Task: estimate the DFT (r2SCAN) result for Zr2CoNi in Amm2.
Answer: largest atomic magnetic moment 0.91 Bohr magnetons, spontaneous magnetization 0.00 T, absolute spin polarisation at the Fermi level 0.00 % and magnetic energy difference ΔE = E_other − E_FM (lowest-energy other order) -10 meV per magnetic atom

Q: What does r²SCAN+U give for UV2O6 in P-1, #2?
A: The largest atomic magnetic moment is 1.10 Bohr magnetons, the spontaneous magnetization is 0.45 T and the magnetic energy difference ΔE = E_other − E_FM (lowest-energy other order) is 7 meV per magnetic atom.

Task: estimate the DFT (r2SCAN) result for Ta2MnFe3 in P6_3/mmc, #194.
Answer: largest atomic magnetic moment 2.59 Bohr magnetons, spontaneous magnetization 0.30 T, absolute spin polarisation at the Fermi level 2 % and magnetic energy difference ΔE = E_other − E_FM (lowest-energy other order) -24 meV per magnetic atom

Q: What does DFT (r2SCAN) give for Ti4Rh4InSb3 in P-43m, #215?
A: The largest atomic magnetic moment is 0.50 Bohr magnetons, the spontaneous magnetization is 0.10 T, the absolute spin polarisation at the Fermi level is 71 % and the magnetic energy difference ΔE = E_other − E_FM (lowest-energy other order) is 12 meV per magnetic atom.

Q: What does DFT (r2SCAN) give for Ni4Pt5 in I4/mmm?
A: The largest atomic magnetic moment is 1.02 Bohr magnetons, the spontaneous magnetization is 0.46 T, the absolute spin polarisation at the Fermi level is 40 % and the magnetic energy difference ΔE = E_other − E_FM (lowest-energy other order) is 7 meV per magnetic atom.

Q: What does DFT (r2SCAN) give for MgVSi2O6 in C2/c, #15?
A: The largest atomic magnetic moment is 2.16 Bohr magnetons, the spontaneous magnetization is 0.00 T and the magnetic energy difference ΔE = E_other − E_FM (lowest-energy other order) is -164 meV per magnetic atom.

Task: estimate the DFT (r2SCAN) result for L12 TiCo3 in Pm-3m.
Answer: largest atomic magnetic moment 1.33 Bohr magnetons, spontaneous magnetization 0.72 T and absolute spin polarisation at the Fermi level 93 %

Q: What does r²SCAN+rVV10 give for Ce2FeRu3 in R-3m?
A: The largest atomic magnetic moment is 2.78 Bohr magnetons, the spontaneous magnetization is 0.00 T, the absolute spin polarisation at the Fermi level is 0.00 % and the magnetic energy difference ΔE = E_other − E_FM (lowest-energy other order) is -27 meV per magnetic atom.

Task: estimate the DFT (r2SCAN) result for HfZr2Fe9 in R-3m, #166.
Answer: largest atomic magnetic moment 2.60 Bohr magnetons, spontaneous magnetization 1.24 T, absolute spin polarisation at the Fermi level 18 % and magnetic energy difference ΔE = E_other − E_FM (lowest-energy other order) 125 meV per magnetic atom

Q: What does DFT (r2SCAN) give for RhGe15Te8Se8 in P1?
A: The largest atomic magnetic moment is 0.53 Bohr magnetons, the spontaneous magnetization is 0.00 T and the magnetic energy difference ΔE = E_other − E_FM (lowest-energy other order) is -7 meV per magnetic atom.

Task: estimate the DFT (r2SCAN) result for Co3RuGa4 in Pmmm.
Answer: largest atomic magnetic moment 0.90 Bohr magnetons, spontaneous magnetization 0.00 T and absolute spin polarisation at the Fermi level 0.00 %

Task: estimate the r²SCAN+rVV10 result for AlTi2V2N3 in P6_3/mmc, #194.
Answer: largest atomic magnetic moment 0.89 Bohr magnetons, spontaneous magnetization 0.00 T, absolute spin polarisation at the Fermi level 0.00 % and magnetic energy difference ΔE = E_other − E_FM (lowest-energy other order) -51 meV per magnetic atom

Task: estimate the r²SCAN+rVV10 result for VTeSe in R3m (remark: the magnetic order is undecided).
Answer: largest atomic magnetic moment 1.08 Bohr magnetons, spontaneous magnetization 0.17 T, absolute spin polarisation at the Fermi level 99 % and magnetic energy difference ΔE = E_other − E_FM (lowest-energy other order) 0.0 meV per magnetic atom

Task: estimate the DFT (r2SCAN) result for GdMg2Ru in Cmcm, #63.
Answer: largest atomic magnetic moment 7.13 Bohr magnetons, spontaneous magnetization 0.99 T, absolute spin polarisation at the Fermi level 9 % and magnetic energy difference ΔE = E_other − E_FM (lowest-energy other order) 4 meV per magnetic atom

Q: What does DFT (r2SCAN) give for Mn3FeAl4 in I4/mmm, #139?
A: The largest atomic magnetic moment is 3.17 Bohr magnetons, the spontaneous magnetization is 0.00 T, the absolute spin polarisation at the Fermi level is 0.00 % and the magnetic energy difference ΔE = E_other − E_FM (lowest-energy other order) is -43 meV per magnetic atom.

Q: What does DFT (r2SCAN) give for Co3B in Pnma?
A: The largest atomic magnetic moment is 1.53 Bohr magnetons, the spontaneous magnetization is 1.34 T, the absolute spin polarisation at the Fermi level is 62 % and the magnetic energy difference ΔE = E_other − E_FM (lowest-energy other order) is 106 meV per magnetic atom.
Experiment gives Co3B (Pnma) an ordered moment of 1.116 μB (for Co, saturation magnetization) and a saturation moment per atom of 0.833 μB (Fe3C type).

Q: What does DFT (r2SCAN) give for Cu3Ni4ZrO12 in Im-3?
A: The largest atomic magnetic moment is 0.93 Bohr magnetons, the spontaneous magnetization is 0.32 T, the absolute spin polarisation at the Fermi level is 100 % and the magnetic energy difference ΔE = E_other − E_FM (lowest-energy other order) is 67 meV per magnetic atom.

Q: What does r²SCAN+U give for Li2MnZrO4 in I-4m2, #119?
A: The largest atomic magnetic moment is 4.15 Bohr magnetons, the spontaneous magnetization is 0.00 T and the magnetic energy difference ΔE = E_other − E_FM (lowest-energy other order) is -47 meV per magnetic atom.

Task: estimate the DFT (r2SCAN) result for CrIr3 in P63/mmc.
Answer: largest atomic magnetic moment 1.94 Bohr magnetons, spontaneous magnetization 0.21 T, absolute spin polarisation at the Fermi level 45 % and magnetic energy difference ΔE = E_other − E_FM (lowest-energy other order) 36 meV per magnetic atom

Q: What does DFT (r2SCAN) give for B2 CoBe (remark: the magnetic order is undecided)?
A: The largest atomic magnetic moment is 0.51 Bohr magnetons, the spontaneous magnetization is 0.31 T, the absolute spin polarisation at the Fermi level is 64 % and the magnetic energy difference ΔE = E_other − E_FM (lowest-energy other order) is 3 meV per magnetic atom.

Task: estimate the DFT (r2SCAN) result for ErTiGe in P4/nmm, #129 (remark: 4f moments left out).
Answer: largest atomic magnetic moment 0.72 Bohr magnetons, spontaneous magnetization 0.09 T, absolute spin polarisation at the Fermi level 33 % and magnetic energy difference ΔE = E_other − E_FM (lowest-energy other order) 5 meV per magnetic atom
As measured, it has an ordered moment of 8.6 μB (for Er, give or take 0.2, at 2 K, by neutron diffraction, on a powder) and a saturation moment per atom of 2.767 μB (polycrystal, in a saturating field, 2 K, magnetisation isotherm up to 7 T).

Task: estimate the DFT (r2SCAN) result for Ba24Sr11TiO36 in P1, #1 (remark: the magnetic order is undecided).
Answer: largest atomic magnetic moment 0.49 Bohr magnetons, spontaneous magnetization 0.01 T, absolute spin polarisation at the Fermi level 9 % and magnetic energy difference ΔE = E_other − E_FM (lowest-energy other order) 3 meV per magnetic atom

Task: estimate the DFT (r2SCAN) result for La3Pt2Cu in Pnma (remark: the magnetic order is undecided).
Answer: largest atomic magnetic moment 0.03 Bohr magnetons, spontaneous magnetization 0.02 T and absolute spin polarisation at the Fermi level 10 %

Q: What does DFT (r2SCAN) give for CoTi2Se4 in C2/m, #12?
A: The largest atomic magnetic moment is 1.84 Bohr magnetons, the spontaneous magnetization is 0.00 T, the absolute spin polarisation at the Fermi level is 0.00 % and the magnetic energy difference ΔE = E_other − E_FM (lowest-energy other order) is -8 meV per magnetic atom.

Q: What does DFT (r2SCAN) give for Cr3Ir5 in Amm2, #38?
A: The largest atomic magnetic moment is 2.55 Bohr magnetons, the spontaneous magnetization is 0.12 T and the absolute spin polarisation at the Fermi level is 2 %.

Task: estimate the DFT (r2SCAN) result for Hf2Ti3Ga4 in Cmcm, #63 (remark: the magnetic order is undecided).
Answer: largest atomic magnetic moment 0.78 Bohr magnetons, spontaneous magnetization 0.00 T, absolute spin polarisation at the Fermi level 0.00 % and magnetic energy difference ΔE = E_other − E_FM (lowest-energy other order) -3 meV per magnetic atom

Q: What does r²SCAN+U give for FeCr8Mo7F48 in R-3, #148?
A: The largest atomic magnetic moment is 4.11 Bohr magnetons, the spontaneous magnetization is 0.03 T and the magnetic energy difference ΔE = E_other − E_FM (lowest-energy other order) is -11 meV per magnetic atom.

Q: What does DFT (r2SCAN) give for Cu8Ga7OsO16 in P1, #1 (remark: the magnetic order is undecided)?
A: The largest atomic magnetic moment is 0.19 Bohr magnetons, the spontaneous magnetization is 0.03 T and the magnetic energy difference ΔE = E_other − E_FM (lowest-energy other order) is -1 meV per magnetic atom.

Task: estimate the DFT (r2SCAN) result for Sc2Co12Si7 in P-6 (remark: the magnetic order is undecided).
Answer: largest atomic magnetic moment 1.17 Bohr magnetons, spontaneous magnetization 0.00 T, absolute spin polarisation at the Fermi level 0.00 % and magnetic energy difference ΔE = E_other − E_FM (lowest-energy other order) -4 meV per magnetic atom

Task: estimate the r²SCAN+U result for NaMnGe2O6 in C2/c, #15.
Answer: largest atomic magnetic moment 3.36 Bohr magnetons, spontaneous magnetization 0.40 T and magnetic energy difference ΔE = E_other − E_FM (lowest-energy other order) 2 meV per magnetic atom
Experiment gives it an ordered moment of 1.92 μB (for Mn, 3 K, neutron powder diffraction).

Q: What does hybrid DFT (HSE06) give for CuPt2S4 in I4_1/amd, #141?
A: The largest atomic magnetic moment is 0.13 Bohr magnetons and the spontaneous magnetization is 0.05 T.

Q: What does DFT (r2SCAN) give for Fe8Ni in C2/m, #12?
A: The largest atomic magnetic moment is 2.89 Bohr magnetons, the spontaneous magnetization is 2.48 T, the absolute spin polarisation at the Fermi level is 24 % and the magnetic energy difference ΔE = E_other − E_FM (lowest-energy other order) is 191 meV per magnetic atom.